Calculated properties

monoclinic cesium peroxydisulfate [No. 14]
functional: HSE06 hybrid DFT
computed direct gap Eg^dir: 6.27 eV
computed Eg (with SOC): 6.27 eV

monoclinic Cl2I4K2Re [No. 12]
functional: HSE06 hybrid DFT
computed direct gap Eg^dir: 2.29 eV

tetragonal CaGe2P2 [No. 105]
functional: HSE06 hybrid DFT
computed direct gap Eg^dir: 1.00 eV
computed Eg (with SOC): 0.81 eV

NdTaO4 [P21/c]
functional: HSE06 hybrid DFT
remark: 4f levels left out
computed direct gap Eg^dir: 5.35 eV
computed Eg (with SOC): 5.14 eV
computed min. direct gap (incl. SOC): 5.26 eV

Cs2RbZrOF5 [I4mm]
functional: HSE06 hybrid DFT
computed direct gap Eg^dir: 6.40 eV
computed Eg (with SOC): 6.40 eV

trigonal Ba3Bi2O9Sr [No. 164]
functional: HSE06 hybrid DFT
computed direct gap Eg^dir: 1.53 eV
computed Eg (with SOC): 1.47 eV
computed min. direct gap (incl. SOC): 1.47 eV

orthorhombic Cd2OSe [No. 62]
functional: HSE06 hybrid DFT
computed direct gap Eg^dir: 0.41 eV
computed Eg (with SOC): 0.41 eV
computed min. direct gap (incl. SOC): 0.41 eV

cubic HgRh2Se4 [No. 227]
functional: HSE06 hybrid DFT
computed direct gap Eg^dir: 1.14 eV
computed Eg (with SOC): 0.79 eV
computed min. direct gap (incl. SOC): 1.01 eV

Ag2CrSe2F [Pmmn]
functional: HSE06 hybrid DFT
computed direct gap Eg^dir: 0.49 eV

Rb3Au3Bi2 [R-3m]
functional: HSE06 hybrid DFT
computed direct gap Eg^dir: 1.63 eV
computed Eg (with SOC): 1.17 eV
computed min. direct gap (incl. SOC): 1.36 eV

trigonal Cs2O8P2Pu [No. 164]
functional: HSE06 hybrid DFT
computed direct gap Eg^dir: 3.30 eV

trigonal AsNaO6Te [No. 163]
functional: HSE06 hybrid DFT
computed direct gap Eg^dir: 4.97 eV
computed Eg (with SOC): 4.77 eV
computed min. direct gap (incl. SOC): 4.96 eV

monoclinic tin oxalate [No. 15]
functional: HSE06 hybrid DFT
computed direct gap Eg^dir: 3.84 eV
computed Eg (with SOC): 3.82 eV
computed min. direct gap (incl. SOC): 3.83 eV

TlTiSn2Cl8 [P-1]
functional: HSE06 hybrid DFT
computed direct gap Eg^dir: 2.63 eV
computed Eg (with SOC): 2.62 eV

rhombohedral C2InNaO6 [No. 148]
functional: r2SCAN meta-GGA
computed direct gap Eg^dir: 5.11 eV

monoclinic Cd2Cs2SSe2 [No. 12]
functional: HSE06 hybrid DFT
computed direct gap Eg^dir: 2.37 eV
computed Eg (with SOC): 2.34 eV

orthorhombic BrI2La [No. 63]
functional: HSE06 hybrid DFT
computed direct gap Eg^dir: 3.35 eV
computed Eg (with SOC): 2.96 eV
computed min. direct gap (incl. SOC): 3.17 eV

orthorhombic BaClO4Re [No. 31]
functional: HSE06 hybrid DFT
computed direct gap Eg^dir: 4.86 eV
computed Eg (with SOC): 4.72 eV
computed min. direct gap (incl. SOC): 4.81 eV

tetragonal N2SrZr [No. 129]
functional: HSE06 hybrid DFT
computed direct gap Eg^dir: 2.31 eV
computed Eg (with SOC): 2.29 eV

monoclinic C10H12CdN2O8S2 [No. 14]
functional: r2SCAN+rVV10
computed direct gap Eg^dir: 4.26 eV

BiCoIrO6 [P42nm]
functional: HSE06 hybrid DFT
computed direct gap Eg^dir: 1.03 eV

triclinic C15H9F5N2O [No. 2]
functional: r2SCAN+rVV10
computed direct gap Eg^dir: 2.28 eV

alpha-PbO2-type magnesium difluoride
functional: GW (G0W0@r2SCAN)
computed direct gap Eg^dir: 12.79 eV
QP renormalization factor Z_VBM: 0.84
quasi-particle pole strength at the conduction band bottom: 0.90
lab value: MgF2 (P42/mnm): band gap = 12.4 eV (reflectance)

triclinic I6LiTi2 [No. 2]
functional: HSE06 hybrid DFT
computed direct gap Eg^dir: 1.23 eV
computed Eg (with SOC): 1.20 eV